DFT results

With PBE+D3(BJ), we obtain for TaNbW₂S₄Se₄ in P6̄m2, no. 187 (under biaxial strain of +0.8% in the (0001) plane) a computed bandgap energy of 0.00 eV.

Calculations on tetragonal barium titanate with LDA+U yield a computed bandgap energy of 2.01 eV. Measurements on it find a band gap of 3.1 eV (bulk).

Calculations on In₅P₄As in I4̄m2, no. 119 ((001) biaxial strain, ε∥ = +1.5%, ε⊥ = 0) with PBE+D4 yield a computed bandgap energy of 0.15 eV.

Calculations on TiSi₂O₆ in C2, no. 5 ((001) biaxial strain, ε∥ = +1.5%, ε⊥ = 0) with HSEsol yield a computed bandgap energy of 5.83 eV.

Calculations on layered α-lithium aluminate ((0001) biaxial strain, ε∥ = +1.5%, ε⊥ = 0) with DFT (PBE) yield a computed bandgap energy of 6.02 eV.

Calculations on Ba₂NbTiO₆ in P4/mmm, no. 123 (under biaxial strain of -2% in the (110) plane) with DFT (PBEsol) yield a computed bandgap energy of 0.00 eV.

With B3LYP, we obtain for alumina in R3̄, no. 148 (+4.5% shear deformation between [11̄00] and [0001]) a computed bandgap energy of 8.06 eV. In experiments on unstrained Al2O3 (phase not stated), the band gap is 9.0 eV (bulk).

Calculations on boron nitride in P6₃/mmc, no. 194 (initial structure: NiAs type) with PBE0@PBE yield a computed bandgap energy of 3.29 eV. Measurements on BN (hexagonal layered, P63/mmc) find a band gap of 6.08 eV (two-photon excitation spectroscopy).

With DFT (PBEsol), we obtain for L12 Fe₃Ni in Pm3̄m, no. 221 (constrained to the Fe₃Ga lattice) a computed bandgap energy of 0.00 eV.

Calculations on titanium tetrachloride in P2/c, no. 13 with PBE+D3(BJ) yield a computed bandgap energy of 2.40 eV.

With DFT (PBE), we obtain for MnFeAs in P4/nmm, no. 129 (uniaxial [110] strain of -1.5%) a computed bandgap energy of 0.00 eV.

With WC, we obtain for Ta₅WN₆ in Pmm2, no. 25 a computed bandgap energy of 0.00 eV.